{"formula": "tetragonal Sc5Cl4F11", "sg": "P4/mmm", "xc": "r2SCAN", "volume [Å³/atom]": 19}
{"formula": "triclinic LiH5TeO6", "sg": "P1", "xc": "r2SCAN+rVV10", "volume [Å³/atom]": 8}
{"formula": "rhombohedral LiCuCr2O6", "sg": "R3", "xc": "r2SCAN", "volume [Å³/atom]": 9}
{"formula": "rhombohedral KIrSe2", "sg": "R-3m", "xc": "PBE", "volume [Å³/atom]": 23}
{"formula": "Cs2NaSbCl6 double perovskite", "sg": "Fm-3m", "xc": "HSEsol", "volume [Å³/atom]": 31}
{"formula": "RbCo2F6", "sg": "F-43m", "xc": "HSE06", "volume [Å³/atom]": 14}
{"formula": "layered perovskite K2SrTa2O7", "xc": "PBE", "volume [Å³/atom]": 15, "experiment": "volume 14.42 Å³/atom (diffraction)"}
{"formula": "tetragonal K2MgC4", "sg": "I-42d", "xc": "r2SCAN", "volume [Å³/atom]": 21}
{"formula": "orthorhombic MgI2", "sg": "Cmce", "xc": "r2SCAN+rVV10", "volume [Å³/atom]": 35, "experiment": "MgI2 (P-3m1): volume 34.18 Å³/atom (150 K, diffraction)"}
{"formula": "monoclinic TiVMoB7", "sg": "P2/m", "xc": "r2SCAN", "volume [Å³/atom]": 9}
{"formula": "rhombohedral P4O9", "sg": "R-3m", "xc": "r2SCAN+D4", "volume [Å³/atom]": 13}
{"formula": "sodalite-type SiO2", "xc": "r2SCAN", "volume [Å³/atom]": 20, "experiment": "SiO2 (P3221): volume 13.03 Å³/atom (diffraction)"}
{"formula": "NbAs2", "sg": "C2/m", "xc": "r2SCAN+rVV10", "volume [Å³/atom]": 18, "experiment": "volume 18.01 Å³/atom (295 K, diffraction)"}
{"formula": "monoclinic Ca4Ni3C5", "sg": "C2/m", "xc": "PBE", "volume [Å³/atom]": 16}
{"formula": "orthorhombic HfSnS3", "sg": "Pnma", "xc": "PBE", "volume [Å³/atom]": 25, "experiment": "volume 23.42 Å³/atom (diffraction)"}
{"formula": "rhombohedral Ba2SbI", "sg": "R-3m", "xc": "r2SCAN+rVV10", "volume [Å³/atom]": 45}
{"formula": "monoclinic Ca(BH4)2", "sg": "C2", "xc": "r2SCAN", "volume [Å³/atom]": 9}
{"formula": "cubic RbBF4", "sg": "F-43m", "xc": "r2SCAN", "volume [Å³/atom]": 17, "experiment": "RbBF4 (Pnma): volume 15.61 Å³/atom (diffraction)"}
{"formula": "NbAg", "sg": "P4/nmm", "xc": "r2SCAN", "volume [Å³/atom]": 18}
{"formula": "cubic ReCoBe4", "sg": "F-43m", "xc": "r2SCAN", "volume [Å³/atom]": 9}
{"formula": "orthorhombic N3S4Br", "sg": "Cmcm", "xc": "r2SCAN+D4", "volume [Å³/atom]": 21}
{"formula": "TaNb2Mn3C", "sg": "Fdd2", "xc": "r2SCAN", "volume [Å³/atom]": 14}
{"formula": "monoclinic Rb2Gd4Pd2O9", "sg": "C2/m", "xc": "r2SCAN", "volume [Å³/atom]": 16}
{"formula": "defect chalcopyrite HgAl2Se4", "sg": "I-4", "xc": "r2SCAN+rVV10", "volume [Å³/atom]": 26, "experiment": "volume 24.99 Å³/atom (diffraction)"}
{"formula": "cubic MnIrP", "sg": "F-43m", "xc": "r2SCAN", "volume [Å³/atom]": 15}
{"formula": "Fe6AlSi", "sg": "P4/mmm", "xc": "r2SCAN", "volume [Å³/atom]": 12}
{"formula": "Co2HfGe", "sg": "Fm-3m", "xc": "r2SCAN", "volume [Å³/atom]": 13}
{"formula": "rhombohedral Li4Mg3Hg2", "sg": "R3", "xc": "r2SCAN", "volume [Å³/atom]": 19}
{"formula": "hexagonal KGaGe", "sg": "P6_3/mmc", "xc": "r2SCAN+rVV10", "volume [Å³/atom]": 27}
{"formula": "rhombohedral ordered MgSe0.2S0.8", "sg": "R-3m", "xc": "r2SCAN+rVV10", "volume [Å³/atom]": 18}
{"formula": "orthorhombic TcRhSi2", "sg": "Pmn2_1", "xc": "r2SCAN", "volume [Å³/atom]": 14}
{"formula": "orthorhombic VCr2Si6", "sg": "C222", "xc": "PBE", "volume [Å³/atom]": 12}